Computed values

β-silver tetraiodomercurate / PBE0@PBE / theoretical band-gap energy 2.92 eV [expt.: Ag2HgI4 (I-4): band gap = 2.45 eV (nanostructure, diffuse reflectance)]
In3P2As (I-4m2), +1.6% biaxial strain in the (100) plane / HSE / theoretical band-gap energy 0.80 eV